Calculated properties

With non-SCC DFTB (tight binding), we obtain for orthorhombic silica (Ima2, orthorhombic) (-3.6% (001) biaxial strain) a volume of 15.5 Å³/atom. In the lab, unstrained SiO2 (P3221) shows a volume of 12.55 Å³/atom (diffraction).

With MACE-MPA-0 (machine-learned potential), we obtain for orthorhombic Cu3Na3P2 (Pmmm, orthorhombic) a lowest optical phonon at the zone centre (negative if imaginary) of -108.4 cm⁻¹.

With PET-OMat-S (machine-learned potential), we obtain for orthorhombic As2B5P3 (Imm2, orthorhombic) a volume of 12.6 Å³/atom.

With DFT-PBE, we obtain for orthorhombic Ge3O8Pb (Cmmm, orthorhombic) (cell parameters taken from PbSi3O8) a hole mass (harmonic mean over directions) of 1.409 m_e.

With DFT-PBE, we obtain for Ga2PAs (Cm) a volume of 22.2 Å³/atom.

Calculations on tetragonal ordered HgS0.5Se0.5 (P-4m2, tetragonal) (cell parameters taken from Cd2SSe) with DFT-PBE yield a mean distance to the nearest neighbour of 2.606 Å and a mean distance from the Hg site to its 4 nearest neighbours of 2.627 Å.

Calculations on monoclinic Bi5Ga6Sb (Cm, monoclinic) (-1.5% axial strain in the [010] direction) with DFT-PBEsol yield a lattice constant a of 14.77 Å, a lattice constant b of 4.389 Å, a lattice constant c of 12.66 Å, a density of 7.098 g/cm³, a mean distance to the nearest neighbour of 2.703 Å and a shortest distance from Bi to its first shell of neighbours of 2.719 Å.

Calculations on CaCd2As2 (P-3m1) with MS2 yield a volume of 23.8 Å³/atom. Experimentally, it has a volume of 23.99 Å³/atom (diffraction).

With DFT-PBE, we obtain for SnBi (I-4m2) a formation energy of 0.05 eV/atom.

Calculations on beta-tungsten diphosphide (+1% (100) biaxial strain) with CHGNet 0.3.0 (machine-learned potential) yield an energy relative to the unstrained cell of 0.755 meV/atom and a mean in-plane stress, positive in tension of 0.864 GPa.

Calculations on a two-dimensional (2D) nanosheet of germanium monosulfide (uniaxial strain of -0.75% parallel to the shortest primitive vector) with revPBE+SOC yield an electron affinity of 3.26 eV.

Calculations on cubic Mo3Te (Fm-3m, cubic) with PW91 yield a formation energy of 0.48 eV/atom.